Computed values

Compound  Space group  System  lab value  Functional  Remark  Result
In3N2As  I-4m2  -  -  DFT-PBEsol  -  elastic constant C33 109.3 GPa; elastic constant C44 35.62 GPa; Poisson's ratio (Hill average) 0.373; Vickers hardness (empirical estimate) 4.075 GPa; longitudinal speed of sound in a polycrystal 4.531 km/s; transverse speed of sound in a polycrystal 2.038 km/s
GaInLi2Y4  R-3m  -  -  PET-OMat-S (machine-learned potential)  -  volume 25 Å³ per atom
β-Ga2Se3  Cc  -  -  DFT-PBEsol  -  hole mass (harmonic mean over directions) 0.276 m_e
Al5PAs3Sb  C222  ordering with C2 symmetry, 40% of pairs unlike  -  DFT-PBEsol  -  volume 23 Å³ per atom
BiCdRbBr6  P312  -  -  WC  doubtful: it relaxed to a cell whose proportions differ from the given one's by over 8%  volume 36 Å³ per atom
NbTlF8  Amm2  -  -  PET-MAD-S 1.6 (machine-learned potential)  -  formation energy -2.8 eV per atom
cubic TaBiBa2O6  Fm-3m  -  -  DFT-PBEsol  -  volume 16 Å³ per atom
WO3  Pbcn  +3.6% strain applied along the [001] axis  unstrained WO3 (P21/c): electron mass = 0.9 m_e (298 K, approximate value)  DFT-PBEsol  doubtful  mean electron effective mass 0.36 electron masses
IrNa2F6  P-31m  pressure: 15 GPa  -  DFT (LDA)  doubtful: it relaxed to a cell whose proportions differ from the given one's by over 8%  density of states within about 0.2 eV of the Fermi level 0.735 states/eV per atom; spin polarisation near the Fermi level -82.12 %; largest spin moment on one atom 0.571 μB
PuGa  I4/mmm  +2.25% uniaxial strain along [110]  -  DFT-r2SCAN  -  net magnetic moment 2.8 μB per atom
C5H10N2Se2  C2/c  on the lattice of C5H10N2S2  -  r2SCANh  -  computed band gap 3.6 eV
Zn2OSe  P4/nmm  -  -  MS1  -  computed band gap 0.4 eV
PbGe3Te4  Pm  -  -  DFT-r2SCAN  -  computed band gap 0.7 eV
InZr2  Cmcm  lattice fixed to that of Ti2In  -  DFT-HSE06  -  computed band gap 0.0 eV
ScSrS2  R-3m  -  -  MS2  -  density of states within about 0.4 eV of the Fermi level 0.415 states/eV per atom
Mn3N2  I4/mmm  -1.5% strain applied along the [001] axis  unstrained Mn3N2 (I4/mmm): ordered moment = 3.4 μB (for Mn, 11 K, neutron powder diffraction)  DFT-PBEsol  not the ground state  density of states within about 0.2 eV of the Fermi level 0.743 states/eV per atom; spin polarisation near the Fermi level -21.76 %; largest spin moment on one atom 2.655 μB; energy relative to the unstrained cell 2.501 meV/atom; uniaxial stress, positive in tension -5.540 GPa